DFT results

At the HSE level, Ca2SnS3 (Immm) shows a computed band gap of 1.95 eV.
At the r²SCAN level, tetragonal germanium dioxide ((110) plane strained biaxially by -2.25%, remaining dimensions unchanged) shows a lowest optical phonon at the zone centre (negative if imaginary) of 136.9 cm⁻¹, a mean electronic relative permittivity of 3.838 and a long-wavelength refractive index (mean over directions) of 1.959. Measurements on unstrained GeO2 (P42/mnm) find an electronic permittivity of 4.1 (in the basal plane). Measurements on unstrained GeO2 (tetragonal, rutile, P42/mnm) find a refractive index of 2.05.
At the GGA-PBEsol level, magnesium metaphosphate (MgP2O6) (C2/m) shows a formation energy of -2.25 eV/atom.
According to LDA, Sn2AlTaO6 (R-3) has a computed smallest direct gap of 1.925 eV.